Simulation summary

TaMo₃ in #71, -2% uniaxial strain parallel to [001] / GGA-PBEsol / N(E) within ~0.2 eV of EF: 0.466 states/eV per atom / mean Fermi velocity ⟨vF⟩: 7.623 10⁵ m/s / strain-induced change in total energy: 5.969 meV per atom / uniaxial stress (tension positive): -5.886 GPa
NaAg₃HfTe₄ in #215 / DFT-LDA / hole effective mass (harmonic mean over directions): 0.518 mₑ
Ni₃Pd₂Al in #12 / r²SCAN / enthalpy of formation: -0.19 eV/atom
delafossite ScCuO2 in R-3m, +4.5% biaxial strain in the (0001) plane, other dimensions held / PBEsol+U (remark: doubtful) / hole effective mass (harmonic mean over directions): 2.106 mₑ
α-cristobalite SiO2 in P41212 / GGA-PBEsol / V/N: 14.7 Å3/atom [observed: volume 14.27 Å³/atom (296 K, diffraction)]
Fe₂Co₃PtNi₂ in #65 / GGA-PBEsol / N(E) within ~0.2 eV of EF: 0.837 states/eV per atom / spin polarisation of the electronic states near the Fermi level: -52.29 % / highest spin magnetic moment among all atomic sites: 2.700 μB / orbital part of the moment on the most strongly magnetic element: 0.058 μB / VRH shear modulus G: 109.9 GPa / Young's modulus (Voigt–Reuss–Hill average): 285.1 GPa
Zr₄RuSi₄ in #12 / HSE (remark: doubtful: it includes the strain energy of another functional's geometry) / enthalpy of formation: -1.05 eV/atom
Cu3AgIn5 in I-4m2 / DFT-LDA / V/N: 19.1 Å3/atom
ThRhSb in #216 / r²SCAN / hole effective mass (harmonic mean over directions): 0.244 mₑ / VRH shear modulus G: 47.09 GPa / Young's modulus (Voigt–Reuss–Hill average): 124.9 GPa / elastic stiffness coefficient c11: 208.6 GPa / elastic stiffness coefficient c12: 75.34 GPa
SbGaO₃ in #160 / HSE / computed smallest direct gap: 4.738 eV
CoPtCu₃Al₃ in #99 / r²SCAN / V/N: 12.6 Å3/atom
ordered Sc₀.₅Ga₀.₅N in #166 / HSE / computed bandgap energy: 2.61 eV
Ti₂FeIr₂PdTl₂ in #115, at the lattice parameters of Ti₂FeIr₂PdAl₂ / GGA-PBEsol / magnetic moment: 0.08 Bohr magnetons per atom
AgSc₂AsSe₂ in #119 / r²SCAN / enthalpy of formation: -1.13 eV/atom
rock-salt YN in #225, +1.5% uniaxial strain parallel to [001] / MACE-MPA-0 (machine-learned potential) / V/N: 15.0 Å3/atom [observed: unstrained YN (Fm-3m): volume 14.50 Å³/atom (diffraction)]
Cd₂Mg₄S₅Se in #156, shear strain of +3% between the [11-20] and [0001] directions / HSE / computed bandgap energy: 2.28 eV
K2UO4 in I4/mmm / HSE / electron effective mass m*: 2.58 mₑ
WMoSSe₃ in #11, at 1.5 GPa / rev-vdW-DF2 / V/N: 19.3 Å3/atom
Mg4RhCd2Ag in R-3m / r²SCAN / V/N: 18.1 Å3/atom
Ag₃AsO₄ in #161 / r²SCAN / computed bandgap energy: 0.33 eV [observed: Ag3AsO4 (P-43n): band gap 1.55 eV (powder, diffuse reflectance)]
AgPdAu₂In in #156 / HSE / V/N: 19.7 Å3/atom
Pt7In3 in C2/m, -0.8% uniaxial strain along [010] / SevenNet-0 (machine-learned potential) / strain-induced change in total energy: 0.193 meV per atom / uniaxial stress (tension positive): -0.469 GPa
Sc₃ZrNi₂ in #123 / r²SCAN / enthalpy of formation: -0.30 eV/atom
BaAgN in #15, +2.4% uniaxial strain parallel to [010] / r²SCAN / strain-induced change in total energy: 2.234 meV per atom / uniaxial stress (tension positive): 1.399 GPa
CuC₂N₃ in #63, shear strain of +2.4% between the [001] and [100] directions / HSE06+D3(BJ) / electron effective mass m*: 0.38 mₑ
monoclinic InTaO₄ / vdW-DF3-opt2 / computed bandgap energy: 3.59 eV
Ta₂Ir₅RuAl₄ in #139 / MACE-MPA-0 (machine-learned potential) / V/N: 14.5 Å3/atom
Tl₂CdZnF₆ in #225 / GGA-PBEsol (remark: without LO-TO splitting) / ω_max(Γ): 492 cm-1
In4AlP4Sb in Imm2 / SOGGA11-X / computed bandgap energy: 2.76 eV
MnCu₅Sb in #123 / PBEsol+SOC / magnetic moment: 0.58 Bohr magnetons per atom
NbS in #187, (0001) plane strained biaxially by +2.25% / optB88-vdW / N(E) within ~0.2 eV of EF: 0.695 states/eV per atom / mean Fermi velocity ⟨vF⟩: 5.074 10⁵ m/s / strain-induced change in total energy: 14.64 meV per atom / average in-plane stress (tensile positive): 6.113 GPa
ZnO in #156, (0001) plane strained biaxially by +2.4% / r²SCAN / V/N: 12.2 Å3/atom [observed: unstrained ZnO (P63mc): volume 11.90 Å³/atom (293 K, diffraction)]